{"formula": "silicon dioxide", "sg": "C2/c", "xc": "DFT-PBEsol", "theoretical band gap [eV]": 5.4, "lab value": "SiO2 (phase not stated): band gap 9.0 eV (300 K)"}
{"formula": "tetradymite-type Sb₂SeTe₂", "case": "+0.8% equibiaxial strain in (0001)", "xc": "DFT-HSE06", "theoretical band gap [eV]": 0.0, "lab value": "unstrained Sb2SeTe2 (R-3m): band gap 0.34 eV (296 K, optical transmission)"}
{"formula": "ordered HfS₁.₅Se₀.₅", "sg": "P3m1", "case": "P = 2 GPa", "xc": "PBE+D3(BJ)", "theoretical band gap [eV]": 0.4}
{"formula": "ordered In₀.₁₂₅Al₀.₈₇₅N", "sg": "P3m1", "case": "-2% equibiaxial strain in (10-10)", "xc": "DFT-PBEsol", "theoretical band gap [eV]": 1.4}
{"formula": "wolframite-type indium orthotantalate", "xc": "DFT-PBEsol", "theoretical band gap [eV]": 3.6}
{"formula": "PbTe₂O₅", "sg": "P2₁/c", "xc": "PBE+rVV10L", "theoretical band gap [eV]": 2.7}
{"formula": "Al3NP2", "sg": "P3m1", "case": "+3% biaxial strain in the (0001) plane", "xc": "DFT (LDA)", "theoretical band gap [eV]": 0.3}
{"formula": "tin(IV) sulfide", "sg": "Fd-3m", "xc": "GLLB-SC", "theoretical band gap [eV]": 2.4, "lab value": "SnS2 (hexagonal, P-3m1): band gap 2.3 eV"}
{"formula": "ordered Ba₀.₅Sr₀.₅Hf₀.₅Zr₀.₅O₃", "sg": "P2/m", "case": "P = 4 GPa", "xc": "DFT-r2SCAN", "theoretical band gap [eV]": 4.0}
{"formula": "LaYIn₂O₆", "sg": "P4/mmm", "xc": "HSEsol", "theoretical band gap [eV]": 3.0}
{"formula": "Zr3TiO8", "sg": "I-42m", "case": "on the lattice of HfZr3O8", "xc": "PBE+rVV10L", "theoretical band gap [eV]": 3.3}
{"formula": "ordered In₀.₇₅Al₀.₂₅N", "sg": "Pm", "case": "+2% axial strain in the [100] direction", "xc": "PBE0@PBE", "theoretical band gap [eV]": 1.9}
{"formula": "ordered Sn₀.₂₅Ge₀.₇₅", "sg": "P-3m1", "case": "biaxially strained by +1.6% in the (0001) plane, cell otherwise fixed", "xc": "RPBE", "theoretical band gap [eV]": 0.0}
{"formula": "RbLiBi2O6", "sg": "R32", "xc": "DFT-PBEsol", "theoretical band gap [eV]": 0.0}
{"formula": "AgAl", "sg": "R-3m", "case": "+2.4% equibiaxial strain in (0001)", "xc": "rSCAN", "theoretical band gap [eV]": 0.0}
{"formula": "MgZnGaAl3O8", "sg": "R3m", "case": "-1.6% biaxial strain in the (0001) plane", "xc": "HSE06@PBE", "theoretical band gap [eV]": 5.9}
{"formula": "W₂Mn₃Si", "sg": "P6₃/mmc", "case": "-1.2% axial strain in the [0001] direction", "xc": "DFT-PBEsol", "theoretical band gap [eV]": 0.0}
{"formula": "Al4SbAs3", "sg": "P-43m", "case": "+3% uniaxial strain along [001], other dimensions held", "xc": "DFT-PBE", "theoretical band gap [eV]": 0.7}
{"formula": "KAgCl2", "sg": "P4/mmm", "xc": "HSE06@PBE", "theoretical band gap [eV]": 2.9}
{"formula": "Pb2ZrTiO6", "sg": "Pmm2", "case": "+2% biaxial strain in the (010) plane", "xc": "DFT (LDA)", "theoretical band gap [eV]": 2.2}
{"formula": "GeSiCSn", "sg": "R3m", "xc": "PBE+rVV10L", "theoretical band gap [eV]": 0.0}
{"formula": "BN", "sg": "P-6m2", "xc": "HSE06@PBE", "theoretical band gap [eV]": 5.6, "lab value": "optical gap 6.04 eV (deep-UV cryogenic micro-photoluminescence of the exciton)"}
{"formula": "BaCaZr2O6", "sg": "Imm2", "xc": "DFT-PBE", "theoretical band gap [eV]": 3.7}
{"formula": "ordered Sn₀.₂₅Ge₀.₇₅Se", "sg": "Pm", "xc": "GW (G0W0 from PBEsol)", "theoretical band gap [eV]": 0.9}
{"formula": "Hf₃Ti₂Ge₃", "sg": "P6₃/mcm", "xc": "revTPSS", "theoretical band gap [eV]": 0.0}
{"formula": "hexagonal La2O3", "sg": "P-3m1", "case": "+3% biaxial strain in the (0001) plane, other dimensions held", "xc": "revPBE", "theoretical band gap [eV]": 3.7, "lab value": "unstrained La2O3 (hexagonal, P-3m1): band gap 5.8 eV"}
{"formula": "TaWCo6", "sg": "P4/mmm", "case": "-3.6% uniaxial strain along [110]", "xc": "DFT-PBE", "theoretical band gap [eV]": 0.0}
{"formula": "ThSbTe", "sg": "P4/nmm", "case": "+1.5% equibiaxial strain in (001)", "xc": "r²SCAN+rVV10", "theoretical band gap [eV]": 0.0}
{"formula": "Ge2BiSb3Se8", "sg": "C222", "xc": "DFT-HSE06", "remark": "doubtful: the step to a band edge, which was taken from another method's bands, may not hold here", "theoretical band gap [eV]": 0.0}
{"formula": "ordered W₀.₅Mo₀.₅Te₂", "sg": "P-3m1", "case": "-0.75% equibiaxial strain in (0001)", "xc": "HSE06@PBE", "theoretical band gap [eV]": 1.1}
{"formula": "SnCSi₂O₈", "sg": "C2", "case": "biaxially strained by -2.25% in the (001) plane, cell otherwise fixed", "xc": "PBEsol0", "theoretical band gap [eV]": 5.4}
{"formula": "A15 trivanadium silicide", "xc": "rVV10", "theoretical band gap [eV]": 0.0, "lab value": "band gap 0 eV (a metal, no gap)"}